Pt₃Sb₄Te₂ [P31m, trigonal] by r2SCAN+rVV10 -> volume 24.1 Å³ per atom
La₆As₅Se [C2/m, monoclinic] by r²SCAN -> density 6.03 g/cm³, energy above competing phases -5 meV/atom, cohesive energy 5.32 eV/atom, states at Fermi level 0.21 per eV per atom
orthorhombic strontium stannate [Pnma, orthorhombic] by r2SCAN+rVV10 -> volume 13.1 Å³ per atom [experiment: volume = 13.13 Å³/atom (diffraction)]
Li₃BiBr₆ [C2/m, monoclinic] by r2SCAN+rVV10 -> bulk modulus 20 GPa
ordered Mg₀.₅Cd₀.₅O [P3m1, trigonal] by a fit to the RPA's screening (on r2SCAN's bands) -> inverse range of the screening 1.32 Å⁻¹
sodium dititanate [C2/m, monoclinic] by HSE06 -> computed band gap 4.87 eV
MgAl₂Se₄ [R3̄m, rhombohedral] by the study of doping limits (r2SCAN+rVV10, against HSE06's band edges) -> n-type doping limit below the conduction-band bottom 0.45 eV, p-type doping limit above the valence-band top 0.62 eV
CeSb2 [Cmce] by r2SCAN+rVV10 -> mean energy of a set of vacancies 1.68 eV
BaPdGe₂ [Pmmn, orthorhombic] by r²SCAN -> shear modulus 21 GPa, Young's modulus 56 GPa
BiAuTe(100) slab [C2/m, monoclinic] by the study of adsorption in HSE06+D4 (starting from r2SCAN+rVV10's structures) -> adsorption energy of H by HSE06+D4 0.39 eV
KScSe4 [P4/nbm], (211) surface by r2SCAN+rVV10 -> surface energy 0.54 J/m²
ZnAl₂GeN₄(230) slab [Pmn2₁, orthorhombic] by r2SCAN+rVV10 -> surface energy 2.34 J/m²
LuAcO3 [Pnma], (001) surface by r²SCAN -> surface energy 1.20 J/m²
sodium zinc orthosilicate [Pc, monoclinic] by HSE06 -> computed least direct gap 5.23 eV, density 3.35 g/cm³, energy above competing phases -25 meV/atom [experiment: density = 3.4 g/cm³ (single crystal)]
IrSi₃P₃ [P1, triclinic] by HSE06 -> computed least direct gap 2.08 eV, computed band gap with spin-orbit coupling 1.47 eV [experiment: IrSi3P3 (Cm): smallest direct gap = 1.8 eV (powder, diffuse reflectance)]
OsPtSb₆ [C2/m, monoclinic] by r2SCAN+rVV10 -> net magnetic moment 0.00 μB per atom
NiAs-type PtSn [P63/mmc], (21-30) surface by RPBE -> surface energy 0.79 J/m²
Ni₄Zn₃Si [P4/mmm, tetragonal] by r²SCAN -> formation energy -0.32 eV per atom
Na₃ErV₂O₈ [P2₁/c, monoclinic], Ca replacing Na by the study of a defect in HSE06 (with r2SCAN's lattice and size correction) (remark: 4f levels left out) -> defect's donor level by HSE06, below the conduction-band bottom 1.24 eV, defect's deepest level by HSE06, from the nearer band edge 1.24 eV
Ca₆SnO₈ [Fm3̄m, cubic] by r2SCANh -> computed least direct gap 4.76 eV, density 3.77 g/cm³, energy above competing phases 13 meV/atom
BaCu2O2 [I41/amd] by a fit to the RPA's screening (on r2SCAN's bands) -> inverse range of the screening 1.31 Å⁻¹
ordered BeSnAs₁.₅P₀.₅(111̄) slab [C2, monoclinic] by r2SCAN+rVV10 -> semilocal electron affinity 4.18 eV, semilocal ionisation energy 5.14 eV
TiGaAl2 [P4/mmm], (212) surface by r²SCAN -> work function 4.23 eV
TiFeNi₁₄ [P4/mmm, tetragonal] by r²SCAN -> formation energy -0.11 eV per atom
W15CoRu48 [Fmm2] by r²SCAN -> bulk modulus 330 GPa
Er₂MgSe₄ [Fd3̄m, cubic] by r2SCAN+rVV10 -> volume 27.1 Å³ per atom
Ni₁₆Ti₇SbO₃₂ [P4̄3m, cubic] by HSE06 (remark: the magnetic order is undecided) -> largest atomic moment 1.71 μB, magnetisation 0.62 T, lead of parallel spins over the best other order 1 meV per magnetic atom
BaZn₃ [Pmmn, orthorhombic] by r2SCAN+rVV10 -> net magnetic moment 0.00 μB per atom
scheelite-type lanthanum arsenate(001) slab by r²SCAN (remark: on (001), next to O) -> energy of H2's fragments side by side in r2SCAN -0.89 eV
ZrAsTe [Immm, orthorhombic] by HSE06 -> density 6.90 g/cm³, energy above competing phases -11 meV/atom
Mn2Pd9Tl [P4/mmm] by r²SCAN -> bulk modulus 156 GPa
ordered CdGe₀.₅Si₀.₅P₂ [I4̄, tetragonal], Ni at an interstitial site by the study of a defect (r2SCAN, against HSE06's band edges) -> defect's formation energy in mid-gap, under the growth that favours it 1.54 eV, interstitial's formation energy in mid-gap, from its element 0.90 eV